Compound, Symmetry, Method, Remark, Highest-frequency Γ mode without LO–TO splitting [cm⁻¹], measured
In₂Ga₃P₅, Imm2, PBE, without LO-TO splitting, 354, -
In₂PSb, R3̄m, MACE-MPA-0 (machine-learned potential), without LO-TO splitting, 160, -
MgTiO3, C2/m, PBE, without LO-TO splitting, 760, "MgTiO3 (R-3): highest zone-centre phonon = 714 cm⁻¹ (powder, 293 K, Raman spectroscopy)"
Zr₂BC, R3̄m, PBE, without LO-TO splitting, 602, -
Hf₃CN₂, P3̄m1, PET-OMAD-S (machine-learned potential), without LO-TO splitting, 629, -
Li2CoTiO4, C2/m, rigid-ion Morse (force field), without LO-TO splitting, 765, -
YSc2AlN4, Cm, PBEsol, without LO-TO splitting, 643, -
PtNiAl₃, P3m1, PBE, without LO-TO splitting, 372, -
Fe₄Ni, I4/m, EAM (force field), without LO-TO splitting, 294, -
TaWMoP₃, Amm2, PBEsol, without LO-TO splitting, 433, -
HgZnSe₂, P3m1, PET-OMat-S (machine-learned potential), without LO-TO splitting, 194, -
SnSi₂Ge₃, P3m1, MACE-MPA-0 (machine-learned potential), without LO-TO splitting, 315, -